Computed values

NbMoS4 (P-6m2, hexagonal) was studied in r2SCAN, for the best-conducting or the mean polarisation, where its photon energy at which transitions between bands give an ε2 of 1 for the best-conducting or the mean polarisation equals 0.84 eV and its energy of the lowest plasmon for the best-conducting or the mean polarisation equals 0.67 eV.

Mo5Re2Os (Pmm2, orthorhombic) was studied in r2SCAN, where its net moment equals 0.00 μB/atom.

SrPd3H2 (R-3m, rhombohedral) was studied in r2SCAN, where its phonon-limited resistivity at 300 K along the best direction in r2SCAN equals 10.94 μΩ cm, its ratio of the highest to the lowest resistivity by direction in r2SCAN equals 2.49, its phonon-limited resistivity at 77 K by Ziman's formula in r2SCAN equals 3.68 μΩ cm, its rise of the phonon-limited resistivity with temperature at 300 K equals 0.384 % per K, its Drude lifetime of the electrons at 300 K in r2SCAN equals 24.1 fs and its plasma energy in r2SCAN equals 3.34 eV.

Within HSE06, Na3LuTiO5 (C2/m, monoclinic) (remark: without LO-TO splitting) is found to have a top optical phonon of 624 cm-1.

VMoP2 (P-6m2, hexagonal) was studied in PBEsol, where its calculated band gap equals 0.00 eV.

ZrNbP (Pnma, orthorhombic) was studied in r2SCAN, for the best-conducting or the mean polarisation (remark: above a zero of ε1 at 0.76 eV that is too damped to count), where its energy of the lowest plasmon for the best-conducting or the mean polarisation equals 19.69 eV.

LiNiF3 (Imm2, orthorhombic) was studied in harmonic phonons (r2SCAN+U, with PBE+U's Born charges), where its lowest optical phonon at Γ (negative if imaginary) by r2SCAN+U equals 201 cm⁻¹, its highest phonon at Γ without the LO shift by r2SCAN+U equals 472 cm⁻¹, its lowest phonon among the waves that double the cell (negative if imaginary) by r2SCAN+U equals 60 cm⁻¹, its most imaginary phonon (negative, or 0 if there is none) by r2SCAN+U equals 0 cm⁻¹, its top of the phonon spectrum by r2SCAN+U equals 593 cm⁻¹ and its mean phonon frequency by r2SCAN+U equals 296 cm⁻¹.

MoNiSi (Pnma, orthorhombic) was studied in r2SCAN, where its net moment equals 0.00 μB/atom.

Within r2SCAN+rVV10, CaCd2Sb2 (P-3m1) is found to have a density of 5.94 g/cm³, an energy above competing phases of -56 meV/atom and a cohesive energy of 2.67 eV/atom.

NbBeB (I41md, tetragonal) was studied in r2SCAN, quasi-harmonic to first order, where its mean linear thermal expansion at 300 K by r2SCAN equals 5.4 10⁻⁶/K, its mean linear thermal expansion from 300 to 1000 K by r2SCAN equals 7.1 10⁻⁶/K, its mean Grüneisen parameter at 300 K by r2SCAN equals 1.41 and its thermal pressure coefficient at 300 K by r2SCAN equals 3.72 MPa/K.

KSeCN (Pbcm, orthorhombic) was studied in r2SCAN+rVV10, where its lowest optical vibration at Γ equals 48 cm⁻¹ and its highest vibration at Γ, with the longitudinal shift equals 2082 cm⁻¹.

K3CuMo2O8 (C2/c, monoclinic) was studied in r2SCAN, where its volume equals 16.8 Å³/atom.

In the lab, CsAgF3 (I4/mcm) shows a volume of 17.94 Å³/atom (diffraction). Within r2SCAN, CsAgF3 (I4/mcm, tetragonal) is found to have a volume of 17.9 Å³/atom.

As measured, AgBr (Fm-3m) has a band gap of 2.6 eV (optical excitation energy). Within r2SCAN, AgBr (P63/mmc) is found to have a calculated band gap of 1.17 eV.

Within r2SCAN, Nd2Ti2O7 (I-42d, tetragonal) (remark: 4f moments left out) is found to have a net moment of 0.00 μB/atom.

Within r2SCAN+rVV10, ZrTiSe2S4 (Pm) is found to have a density of 4.27 g/cm³, an energy above competing phases of 44 meV/atom and a cohesive energy of 4.79 eV/atom.

Within r2SCAN, LiPd2Sb (Fm-3m, cubic) is found to have a resistivity at 300 K of a square wire 8 nm wide in r2SCAN of 32.0 μΩ cm.

Li6NCl3 (R-3, rhombohedral) was studied in HSE06, where its calculated band gap equals 3.75 eV.

LiLaGeSe4 (P21) was studied in PBEsol, where its energy of formation equals -1.09 eV/atom.

In the lab, ZnCN2 (I-42d) shows a band gap of 4.32 eV (indirect gap). Within GW (G0W0 from r2SCAN), ZnCN2 (R3m, rhombohedral) is found to have a calculated band gap of 4.87 eV.

Within r2SCAN, Cd4B6O13 (I-43m, cubic) is found to have an energy of formation of -2.15 eV/atom.

Within r2SCAN, Gd3B2N4 (Immm) (remark: the magnetic order is undecided) is found to have a net moment of 0.00 μB/atom.

Within r2SCAN, Ca2Mg2Cd (I4/mmm) is found to have a width of the hyperbolic range of photon energy of 0.00 eV, a chroma C* of 6, a lightness L* of 91, a redness a* of -2, a yellowness b* of 6 and a least plasma energy over polarisations of 5.55 eV.

In experiments on YH2 (Fm-3m), the density is 4.41 g/cm³. δ-YH2 (Fm-3m, cubic) was studied in r2SCAN, where its density equals 4.29 g/cm³, its energy above competing phases equals -27 meV/atom and its states at Fermi level equals 0.22 per eV per atom.

SnS2 (Pc, monoclinic) was studied in HSE06+D3, where its net moment equals 0.00 μB/atom.

When CsICl2 (R-3m) is measured, the formation enthalpy is -511 kJ/mol (powder, reaction calorimetry with aqueous silver nitrate). CsICl2 (R-3m, rhombohedral) was studied in rev-vdW-DF2, where its energy of formation equals -1.28 eV/atom.

Ag3In(CN)6 (P-31m, trigonal) was studied in TASK, where its calculated excess of the least direct gap over the band gap in TASK equals 0.00 eV.

AgScF4 (P21/c) was studied in r2SCAN+rVV10, where its density equals 4.57 g/cm³, its energy above competing phases equals 33 meV/atom and its cohesive energy equals 5.05 eV/atom.

Within r2SCAN, Cd2(O2)F2 (P21/c) is found to have a net moment of 0.00 μB/atom.

Within r2SCAN+rVV10, MgBe2Cl6 (Ccce) is found to have a volume of 21.5 Å³/atom.

Within PBEsol, at 300 K with vibrations, GaSn7 (P-43m, cubic) is found to have a volume at 300 K with vibrations by PBEsol of 33.34 Å³ per atom.

Na6LiP5O16 (Cc, monoclinic) was studied in r2SCAN+rVV10, where its net moment equals 0.00 μB/atom.